DFT results

When a (100)-oriented surface of BaCu2Sb2 (space group P4/nmm, No. 129) is calculated with DFT (r2SCAN), the work function is 3.9 eV.

When ScAl3N4 (space group Pmn21) (temperature: 300) is calculated with hybrid DFT (HSE06), the lattice thermal conductivity along c at 300 K by the Boltzmann equation in HSE06 is 68.19 W/(m K).

We ran DFT (PBEsol) on the (111) surface of Li6Au (space group Cmcm) and found that its work function is 3.1 eV.

When PbCuAsO4 (space group P2/c, No. 13) is calculated with HSE06+D3, the net magnetic moment is 0.0 μB per atom.

We ran DFT (r2SCAN) on Co6Si2B (space group P-62m, No. 189) and found that its width of the hyperbolic range of photon energy is 0.00 eV, its chroma C* is 4, its lightness L* is 76.3, its redness a* is 1, its yellowness b* is 4 and its least plasma energy over polarisations is 0.75 eV.

We ran Boltzmann equation in PET-MAD, on a structure that the potential relaxed and DFT didn't, with Ti's mass set to 118.7 on Ca2Ti3O8 (space group C2/m, No. 12) (temperature: 300, mass of: Ti, mass: 118.7) and found that its mean lattice thermal conductivity at 300 K by the Boltzmann equation in a learned potential, with one element's mass changed is 3.11 W/(m K), its lattice thermal conductivity in its best direction at 300 K by the Boltzmann equation in a learned potential, with one element's mass changed is 3.64 W/(m K), its lattice thermal conductivity in its worst direction at 300 K by the Boltzmann equation in a learned potential, with one element's mass changed is 2.23 W/(m K), its ratio of the best direction's lattice thermal conductivity to the worst's at 300 K by the Boltzmann equation in a learned potential, with one element's mass changed is 1.63, its mean lattice thermal conductivity with one isotope of each element at 300 K by the Boltzmann equation in a learned potential, with one element's mass changed is 3.12 W/(m K) and its mean width of the phonons, as a share of their frequency, at 300 K by the Boltzmann equation in a learned potential, with one element's mass changed is 5.34 %.

When NiIrB (space group Fdd2, No. 43) is calculated with DFT (r2SCAN), the formation energy is -0.2 eV per atom.

We ran DFT (r2SCAN) on a (010)-oriented surface of YRh4Ge2 (space group Pnma, No. 62) and found that its surface energy is 1.6 J/m².

When Sc4IrIn3 (space group P4/mmm, No. 123) is calculated with r²SCAN, for the best-conducting or the mean polarisation (remark: above a zero of ε1 at 1.13 eV that is too damped to count), the energy of the lowest plasmon for the best-conducting or the mean polarisation is 12.68 eV.

When tin sesquioxide (space group P21/c, No. 14) is calculated with DFT (r2SCAN), the net magnetic moment is 0.0 μB per atom.

When ZrTaN (space group P4/nmm) is calculated with linear response in r²SCAN, the electron-phonon coupling λ in r2SCAN is 0.52.

We ran DFT (r2SCAN) on a (111)-oriented surface of Th5Rh2 (space group C2/c, No. 15) and found that its work function is 2.9 eV.

We ran hybrid DFT (HSE06) on CZTS (space group Pmn21, No. 31) and found that its formation energy is -0.6 eV per atom. Experimentally, Cu2ZnSnS4 (I-4) has a formation enthalpy of -467.6 kJ/mol.

When Ge3Te4 (space group Pnma, No. 62) is calculated with DFT (r2SCAN), the density is 5.44 g/cm³, the energy above competing phases is 69 meV/atom and the cohesive energy is 2.95 eV/atom.

We ran G0W0@r²SCAN (with r²SCAN's spin-orbit coupling added) on ordered Mg0.75Zn0.25Se (space group Pmn21, No. 31) and found that its theoretical least direct gap by G0W0 with spin-orbit coupling is 4.06 eV and its theoretical excess of the least direct gap over the band gap by G0W0 with spin-orbit coupling is 0.00 eV.

We ran r²SCAN+rVV10 on a (20-1)-oriented surface of Bi3ScS6 (space group P21/m, No. 11) and found that its surface energy is 0.4 J/m².

When potassium molybdate (space group C2/m, No. 12) is calculated with r²SCAN+rVV10, the volume is 18 Å³ per atom. As measured, it has a volume of 18.21 Å³/atom (diffraction).

When bismuth antimonate (space group P-1, No. 2) is calculated with DFT (r2SCAN), the lattice thermal conductivity along a at 300 K by the Boltzmann equation in r2SCAN is 2.78 W/(m K), the lattice thermal conductivity along b at 300 K by the Boltzmann equation in r2SCAN is 3.01 W/(m K), the lattice thermal conductivity along c at 300 K by the Boltzmann equation in r2SCAN is 2.40 W/(m K), the free path beyond which half of the heat is carried at 300 K by the Boltzmann equation in r2SCAN is 34.0 nm, the mean lattice thermal conductivity with one isotope of each element at 300 K by the Boltzmann equation in r2SCAN is 2.70 W/(m K) and the share of the heat-carrying phonons' scattering that is by four-phonon collisions at 300 K by the Boltzmann equation in r2SCAN is 8.9 %.

When KTa2Se4 (space group Pm, No. 6) is calculated with r²SCAN+rVV10, the volume is 25 Å³ per atom.

When AgZn2GaS4 (space group I-42m, No. 121) is calculated with DFT (r2SCAN), the shear modulus is 28 GPa and the Young's modulus is 75 GPa.

We ran isotropic Eliashberg theory in r²SCAN on La2PSe (space group R-3m) and found that its superconducting temperature by isotropic Eliashberg theory is 0.0 K.

When chalcopyrite copper gallium diselenide is calculated with phonons at Γ and the response to a field (r²SCAN), the static permittivity, as AMSET was given it is 12.0 and the polar phonon's effective energy is 30 meV.

When PtSeO4 (space group P42/m) is calculated with hybrid DFT (HSE06), the theoretical band gap is 3.6 eV.

When Pd2Se (space group Pnma) is calculated with r²SCAN+rVV10, the bulk modulus is 124 GPa.